First-principles data

1. Ba$_3$Sb$_2$Si$_2$ [#71]: PET-OMat-S (machine-learned potential) cell volume per atom 34.8 A^3/atom
2. Ba$_3$FeTa$_2$O$_9$ [#164], -1.5% biaxial strain in the (0001) plane: PBEsol cell volume per atom 13.2 A^3/atom
3. Ti5ZnSi2 [I4/mmm]: PET-OMAD-S (machine-learned potential) cell volume per atom 14.8 A^3/atom
4. CH2ClI [Pna21], +1% biaxial strain in the (001) plane: rVV10 cell volume per atom 19.4 A^3/atom; vs experiment: unstrained CH2ClI (Pna21): volume = 20.71 Å³/atom (180 K, diffraction)